{"compound": "Ni2Po2Cl", "space_group": "#166", "method": "GGA-PBEsol", "ρ(300 K) [μΩ·cm]": 26.4}
{"compound": "Ag4Sc", "space_group": "#87", "method": "r²SCAN", "ρ(300 K) [μΩ·cm]": 9.8}
{"compound": "Zn2Sr", "space_group": "#74", "method": "GGA-PBEsol", "ρ(300 K) [μΩ·cm]": 40.6}
{"compound": "Ga2Sr2I", "space_group": "#166", "method": "GGA-PBEsol", "ρ(300 K) [μΩ·cm]": 78.0}
{"compound": "B2 PdCu", "space_group": "Pm-3m", "method": "r²SCAN", "ρ(300 K) [μΩ·cm]": 3.7, "measured": "resistivity = 5.48 μΩ cm (polycrystal, 295 K, resistometry)"}
{"compound": "BeRuNiSi", "space_group": "#216", "method": "r²SCAN", "ρ(300 K) [μΩ·cm]": 12.3}
{"compound": "CsRb2", "space_group": "P63/mmc", "method": "r²SCAN", "ρ(300 K) [μΩ·cm]": 8.2}
{"compound": "HfSbTe", "space_group": "#71", "method": "r²SCAN", "ρ(300 K) [μΩ·cm]": 73.4}
{"compound": "YAlSi", "space_group": "P-6m2", "method": "GGA-PBEsol", "ρ(300 K) [μΩ·cm]": 23.9}
{"compound": "LiIrAuIn4", "space_group": "P4/mmm", "method": "GGA-PBEsol", "ρ(300 K) [μΩ·cm]": 14.2}
{"compound": "Y4AsSe3", "space_group": "I4/mmm", "method": "r²SCAN", "ρ(300 K) [μΩ·cm]": 26.3}
{"compound": "Cu2ZrP2", "space_group": "#164", "method": "r²SCAN", "ρ(300 K) [μΩ·cm]": 22.7}
{"compound": "Sc3AlBr3", "space_group": "Pm-3m", "method": "r²SCAN", "ρ(300 K) [μΩ·cm]": 31.1}
{"compound": "MgCu2-type Pd2Ba", "method": "r²SCAN", "ρ(300 K) [μΩ·cm]": 37.2}
{"compound": "CoSn-type TlPt", "method": "GGA-PBEsol", "ρ(300 K) [μΩ·cm]": 13.1}
{"compound": "NiH", "space_group": "Fm-3m", "method": "r²SCAN", "ρ(300 K) [μΩ·cm]": 5.1}
{"compound": "GaPt2Li", "space_group": "#139", "method": "GGA-PBEsol", "ρ(300 K) [μΩ·cm]": 3.7}
{"compound": "TcW4Ti2", "space_group": "#139", "method": "r²SCAN", "ρ(300 K) [μΩ·cm]": 9.9}
{"compound": "AuCu3-type Bi3La", "method": "r²SCAN", "ρ(300 K) [μΩ·cm]": 34.8}
{"compound": "ThSi2", "space_group": "P6/mmm", "method": "r²SCAN", "ρ(300 K) [μΩ·cm]": 14.6}
{"compound": "D022 Al3Hf", "space_group": "#139", "method": "r²SCAN", "ρ(300 K) [μΩ·cm]": 9.5}
{"compound": "ZnCu2Ni", "space_group": "#123", "method": "GGA-PBEsol", "ρ(300 K) [μΩ·cm]": 3.9}
{"compound": "TiNbB4", "space_group": "P6/mmm", "method": "GGA-PBEsol", "ρ(300 K) [μΩ·cm]": 5.3}
{"compound": "Cu2Sr2I", "space_group": "#187", "method": "GGA-PBEsol", "ρ(300 K) [μΩ·cm]": 19.7}